DFT results

Within r2SCAN, the (201) surface of Al1 B2 Mo2 [P4/mbm, No. 127] is found to have a WF of 4.53 eV. Within an estimate of Ce³⁺'s light (r2SCAN+U ΔSCF and a learned potential's force constants, scaled to measurement), YAlO3 [Pnma] is found to have an estimated Ce³⁺ 5d→4f emission energy of 3.96 eV. The (001) surface of Cu2 Mo4 O16 Sr3 [P$\bar{1}$, No. 2] was studied in r2SCAN+U, where its adsorption energy for H$_2$O bound to a cationic metal or metalloid centre equals -1.48 eV, its adsorption energy for CO bound to a cationic metal or metalloid centre equals -1.43 eV and its E$_{ads}$(CO) − E$_{ads}$(H$_2$O) on a metal or metalloid ion equals 0.06 eV. Within r2SCAN, Cu2 Sb1 Te2 [Pnma, No. 62] is found to have a volume of 26.9 Å^3/atom. Within HSE06, Hf3 O12 Sc4 [R3, No. 146] is found to have a ΔH$_f$ of -3.67 eV per atom. Within HSE06+D3, Al1 Ga1 O3 [R$\bar{3}$, No. 148] is found to have a calculated smallest valence-to-conduction band separation at the same k-point of 6.44 eV, a calculated E$_{gap}$ with SO coupling of 6.31 eV, a density of 5.42 g cm⁻³ and an E$_{compound}$ − E$_{competing}$ phases of 8 meV atom⁻¹. In the lab, Al1 Ga1 O3 (alloy, R-3c) shows a band gap of 6.45 eV (film, XPS energy-loss onset). V12O19 [P2] was studied in r2SCAN, where its Wulff-averaged surface energy equals 0.73 J m⁻², its Wulff area fraction of the main facet family equals 57 %, its ECS flatness equals 2.53, its Wulff shape elongation equals 1.06, its Wulff shape sphericity Ψ equals 0.77 and its 5 nm particle formation energy equals -2.485 eV per atom. Hg1 Li2 O4 Si1 [Pnma, No. 62] was studied in HSE06, where its calculated smallest valence-to-conduction band separation at the same k-point equals 3.42 eV. Within r2SCAN, Rb1 S3 Zr2 [P$\bar{3}$m1, No. 164] is found to have a net spin moment of 0.00 μB per atom. Ca2 La3 Si3 [P6$_3$/mcm, No. 193] was studied in PBEsol, where its elastic shear modulus equals 33 GPa and its E-modulus equals 81 GPa. Within r2SCAN+U+rVV10, Ba16 I48 Rb1 V7 [P$\bar{1}$, No. 2] is found to have an incompressibility of 20 GPa. Within r2SCAN, the (11-26) surface of ScNi3 [R-3m] is found to have a surface energy per unit area of 2.13 J m⁻². Pb2 Ra1 Se2 Te1 [P$\bar{3}$m1, No. 164] was studied in r2SCAN, where its density equals 7.39 g cm⁻³, its E$_{compound}$ − E$_{competing}$ phases equals 26 meV atom⁻¹ and its atomisation energy per atom equals 3.52 eV per atom. Within RPBE, the (10$\bar{1}$1) surface of Ir1 Pd3 Sb4 [P$\bar{3}$m1, No. 164] is found to have an energy of hydrogen adsorption with the revised Perdew–Burke–Ernzerhof (RPBE) functional of 0.34 eV, an energy of sulfur adsorption with the revised Perdew–Burke–Ernzerhof (RPBE) functional of -0.17 eV and a ΔE_H* − ΔE_S* (RPBE) of 0.50 eV. Rh2O3(II)-type Al$_2$O$_3$ was studied in DD-r2SCANH, where its minimum direct energy gap less the fundamental gap with the dielectric-dependent hybrid DD-r²SCANH equals 0.00 eV. Within r2SCAN, O as a dilute alloying solute in Hf1 Lu3 N4 [R$\bar{3}$m, No. 166] is found to have a ΔH$_{sol}$(O on N site) of -5.98 eV, a heat of solution of oxygen on the nitrogen sublattice at the solubility limit of 0.08 eV and a ΔV per O-for-N substitution of -1.2 Å³.